First-principles data

MoWS4 [P-6m2]
functional: LDA
calculated widest gap near the Fermi level: 0.763 eV
calculated gap between filled and empty levels: 0.763 eV
experiment: MoWS4 (alloy, P63/mmc): band gap 1.4 eV (photoluminescence at ambient conditions)

orthorhombic ordered TiTa0.5Nb0.5O4 [No. 71]
functional: MACE-MPA-0 (machine-learned potential)
shear modulus (Hill average): 78.01 GPa
Young's modulus (Hill average): 206.6 GPa
highest zone-centre vibration of the computed cell: 609.0 cm⁻¹
energy of mixing from TiTaO4 and TiNbO4 in the Cmmm structure: -3.737 meV/atom
Poisson's ratio (Hill average): 0.324
longitudinal speed of sound in a polycrystal: 7.071 km/s

ZrSn3S8 [C2/m]
functional: r²SCAN+D3(BJ)
formation energy: -0.87 eV/atom

cubic Te(001) surface [No. 221], 16.0 Å slab
functional: r2SCAN
work function: 4.74 eV
experiment: Te (P3121): work function 4.7 eV (polycrystal, preferred literature value)

2H-MoTe2 [No. 194], 2D slab, 1-layer slab
functional: r2SCAN
ionization potential: 5.05 eV
experiment: MoTe2 (P63/mmc): ionisation energy 4.9 eV ((0001) face, photoemission)

NiCu2 [Fm-3m], Mn substituting for Ni, 1 in 8
functional: vdW-DF-cx
remark: doubtful: it includes the strain energy of another functional's geometry
substitution energy: 0.61 eV

diaspore (HAlO2) [Pnma]
functional: PBE0@PBE
calculated smallest direct gap: 8.626 eV

β-Sn3N4 [P63/m]
functional: PBE
remark: doubtful: it includes the strain energy of another functional's geometry
formation energy: 0.33 eV/atom

orthorhombic FeSbAs(100) surface [No. 31], 7.5 Å slab
functional: PBEsol
remark: doubtful
density of states within about 0.2 eV of the Fermi level: 0.860 states/eV per atom

CeAgSb2 [P4/nmm]
functional: PET-OMat-S (machine-learned potential)
volume: 25.5 Å³/atom
experiment: volume 25.53 Å³/atom (diffraction)

orthorhombic Co3NiPtCu3Al8 [No. 25]
functional: SCAN
density of states within about 0.4 eV of the Fermi level: 0.303 states/eV per atom
spin polarisation near the Fermi level: -1.25 %
largest spin moment on one atom: 0.841 μB

tetragonal VNbO4(100) surface [No. 119], 7.7 Å slab
functional: PBEsol
surface energy: 0.77 J/m2